r2SCAN gives the (131) surface of Cr₂V₂C₃ [Cmcm] a vacuum work function of 4.25 eV.

r2SCAN gives the (107) surface of Sc₂Co₂O₃Se₂ [Immm] a surface formation energy of 0.70 J/m².

r2SCAN predicts that Fe6Ga [R-3m] has a mass density of 8.06 g/cm³, an E_compound − E_competing phases of 5 meV atom⁻¹, a cohesive energy of 4.48 eV per atom and an electronic DOS g(E_F) of 0.44 per eV per atom.

r2SCAN gives Pr4FeSn8 [Pmm2] (remark: 4f moments left out) a maximum local magnetic moment of 2.60 μ_B, a saturation magnetisation μ_0M_s of 0.00 T, an abs((N_↑ − N_↓)/(N_↑ + N_↓)) at E_F of 0.00 % and a ferromagnetic stabilization energy relative to the lowest competing magnetic order of -58 meV per magnetic atom.

r2SCAN predicts that the (11-22) surface of CaAs2O6 [P-31m] has a surface formation energy of 0.95 J/m².

r²SCAN+DMFT at 600 K with a fixed double counting, paramagnetic predicts that Al₃Fe₄Ti₂ [R3̄m] (double counting: fixed, bands: r2scan, kelvin: 600) has a band gap of the paramagnetic state from DMFT of 0.0 eV, a ratio of the DMFT effective mass to the band mass of 1.40, a coefficient of the T-linear electronic heat capacity per formula unit in DMFT of 26.5 mJ/(mol K²), a largest dynamically screened local magnetic moment along a single axis in the paramagnetic phase (DMFT) of 0.40 μ_B and a maximum DMFT instantaneous local moment √⟨m_z²⟩ of 1.66 μ_B.

r2SCAN gives InMnCu₂ [Fm3̄m] a shear modulus of 37 GPa and an elastic modulus of 101 GPa.

r2SCAN predicts that Pt₂LaSi₂ [P4/nmm] has a bulk elastic modulus of 152 GPa.

r2SCAN gives FeMo3S4 [P-1] a net magnetization of 0.00 μ_B/atom.

r²SCAN+rVV10 gives the (211) surface of chalcopyrite cadmium tin phosphide a surface formation energy of 0.86 J/m².

DD-RSH-CAM with spin-orbit coupling predicts that beta-gallium oxyhydroxide [Pmn2₁] has a calculated bandgap energy of 6.64 eV. Measurements on GaO(OH) (Pnma) find a band gap of 4.9 eV (nanostructure, UV-vis absorption).

r2SCAN gives FeRb₃O₃ [C2/m] a net magnetization of 0.00 μ_B/atom.

diffusion Monte Carlo on cohesion (with LDA's fixed nodes, against r²SCAN) predicts that paraelectric potassium selenate has a DMC correction to the cohesive energy of -0.01 eV per atom.

r²SCAN+rVV10 predicts that 2H-molybdenum diselenide has a net magnetization of 0.00 μ_B/atom.

PBEsol+DMFT at 600 K with a fixed double counting, paramagnetic predicts that IrNiSi [Pnma] (double counting: fixed, bands: pbesol, kelvin: 600) has a band gap of the paramagnetic state from DMFT of 0.0 eV, a ratio of the DMFT effective mass to the band mass of 1.26, a coefficient of the T-linear electronic heat capacity per formula unit in DMFT of 6.2 mJ/(mol K²), a largest dynamically screened local magnetic moment along a single axis in the paramagnetic phase (DMFT) of 0.11 μ_B and a maximum DMFT instantaneous local moment √⟨m_z²⟩ of 0.99 μ_B.

PBEsol+DMFT at 600 K with a fixed double counting gives Fe6Ge5 [C2/m] a magnetic-ion share of the DMFT DOS at the gap edge where that share is smaller (0 if gapless or if a wide band sets the gap) of 0.00 % and a DMFT average long-lived local moment per Fe atom of 1.12 μ_B.

r²SCAN+rVV10 predicts that trirutile WV₂O₆ has a volume per atom of 10.4 Å3/atom. Experimentally, it has a volume of 10.55 Å³/atom (diffraction).

r2SCAN gives B2 calcia a mass density of 3.81 g/cm³, an E_compound − E_competing phases of 477 meV atom⁻¹ and a cohesive energy of 5.20 eV per atom. In the lab, CaO (cubic, Fm-3m) shows a density of 3.34 g/cm³ (298 K) and a cohesive energy of 5.5 eV per atom (atomization enthalpy at 298 K, thermochemical cycle).

r2SCAN predicts that Co₂₀Mn₃B₆ [Fm3̄m] has a net magnetization of 1.30 μ_B/atom. Experiment gives Co20Mn3B6 (alloy, Fm-3m) a saturation moment per atom of 0.6931 μB (6 K, SQUID magnetometry).

HSE06 gives YMoN3 [C2/c] a calculated minimum direct band gap of 3.20 eV.

r2SCAN predicts that the (110) surface of chalcopyrite cadmium germanium phosphide [I4̄2d] has a surface formation energy of 0.72 J/m².

r2SCAN gives CsSbO₂ [C2/c] a formation energy per atom of -1.64 eV per atom.

r2SCAN gives TaSc₃H₈ [I4/mmm] a shear modulus of 72 GPa and an elastic modulus of 181 GPa.

r2SCAN predicts that the (110) surface of chalcopyrite magnesium silicon arsenide has a surface formation energy of 0.73 J/m².

r²SCAN+rVV10 predicts that Rb₃Te₂S [P6̄2m] has a shear modulus of 7 GPa and an elastic modulus of 18 GPa.

r2SCAN predicts that PdNi [R3̄m] has a shear modulus of 80 GPa and an elastic modulus of 210 GPa.

AFQMC on cohesion (with the RPA's size correction) predicts that YRbO₂ [R3̄m] has an E_coh (AFQMC) of 5.67 eV per atom and a ratio of the correlation contribution to the total cohesive energy of 34 %.

AFQMC on cohesion (with the RPA's size correction) gives PbNaF₃ [R3c] an E_coh (AFQMC) of 4.06 eV per atom and a ratio of the correlation contribution to the total cohesive energy of 34.5 %.

diffusion Monte Carlo on cohesion (with LDA's fixed nodes) gives huntite-type yttrium aluminum borate an E_coh (DMC) of 6.75 eV per atom.

r²SCAN+rVV10 gives ZnMg₂S₃ [Cc] a formation energy per atom of -1.41 eV per atom.

r2SCAN predicts that FeNiSi [Pnma] has a volume per atom of 11.1 Å3/atom.

r²SCAN+U gives Nb₂Ti₃Ni₃Li₄O₁₆ [P1] a bulk elastic modulus of 115 GPa.